{"formula": "Ca2Pd3Ga", "sg": "#166", "xc": "DFT (r2SCAN)", "lattice constant a [Å]": 5.626, "lattice constant c [Å]": 12.31, "density [g/cm³]": 6.928, "mean distance to the nearest neighbour [Å]": 2.745, "observed": "a = 5.633 Å (single crystal, single-crystal X-ray diffraction)"}
{"formula": "AgZn2InSe4", "sg": "I-42m", "case": "-1.5% biaxial strain in the (001) plane", "xc": "hybrid DFT (HSE06)", "lattice constant a [Å]": 5.809, "lattice constant c [Å]": 11.98, "density [g/cm³]": 5.497, "mean distance to the nearest neighbour [Å]": 2.511, "shortest distance from Ag to its first shell of neighbours [Å]": 2.628, "longest distance from Ag to its first shell of neighbours [Å]": 2.628}